{"compound": "tetragonal CrZnSi4O10", "space_group": "P4/ncc", "method": "HSE06 hybrid DFT", "largest on-site spin moment [μB]": 3.327}
{"compound": "tetragonal Mo4IrRhNi2 intermetallic", "space_group": "P4/mmm", "method": "HSEsol", "bulk modulus K [GPa]": 313}
{"compound": "monoclinic ordered Sn2Te2.5S0.5", "space_group": "C2/m", "method": "PET-MAD-S 1.6 (machine-learned potential)", "remark": "doubtful: it relaxed to a cell whose proportions differ from the given one's by over 8%", "formation enthalpy [eV atom⁻¹]": -0.2}
{"compound": "KNa2YCl6", "space_group": "R3", "system": "+3% biaxial strain in the (0001) plane", "method": "HSE06 hybrid DFT", "cell parameter a [Å]": 7.369, "c [Å]": 18.98, "ρ [g/cm^3]": 2.159, "mean nearest-neighbor separation [Å]": 2.737, "min. Y–1NN distance [Å]": 2.655, "distance from yttrium to the furthest atom in its first coordination sphere [Å]": 2.658}
{"compound": "orthorhombic Ga4Al3N4P3", "space_group": "Imm2", "method": "r2SCAN+rVV10", "mean atomic volume [Å³/atom]": 15}
{"compound": "trigonal Ga4N2PAs", "space_group": "P3m1", "system": "P3m1 site ordering, fraction of unlike pairs = 20%", "method": "r2SCAN meta-GGA", "calculated band gap Eg [eV]": 0.0}
{"compound": "cubic ordered Zr0.75Ti0.25O2", "space_group": "P-43m", "system": "+2.4% biaxial strain in (001), no Poisson relaxation", "method": "r2SCAN meta-GGA", "remark": "doubtful", "harmonic mean of the directional hole effective masses [m_0]": 2.944}
{"compound": "orthorhombic SrLi2Pd intermetallic", "space_group": "Cmcm", "method": "DFT (PBEsol)", "N(E) within ~0.2 eV of EF [states/eV per atom]": 0.386, "polycrystalline shear modulus in the Voigt-Reuss-Hill approximation [GPa]": 13.56, "isotropic Young's modulus in the Voigt–Reuss–Hill (VRH) scheme [GPa]": 35.05, "Poisson's ratio (Voigt–Reuss–Hill average)": 0.292, "polycrystalline longitudinal sound velocity [km/s]": 3.490, "transverse elastic wave velocity in the polycrystal [km/s]": 1.891}
{"compound": "trigonal tellurium", "space_group": "P3_121", "method": "r2SCAN+D3(BJ)", "calculated band gap Eg [eV]": 0.3, "experimental value": "band gap = 0.32 eV (trigonal, quoted from earlier literature)"}
{"compound": "rhombohedral cesium rubidium silver arsenide (CsRb2Ag3As2)", "space_group": "R-3m", "method": "BLYP", "harmonic mean of the directional hole effective masses [m_0]": 0.810}
{"compound": "Fe3Zn", "space_group": "R-3m", "system": "spins ferromagnetic", "method": "WC", "magnetic moment [μ_B/atom]": 1.9}
{"compound": "Ag2MnSiSe4", "space_group": "I-4", "method": "DFT (PBEsol)", "magnetic moment [μ_B/atom]": 0.0}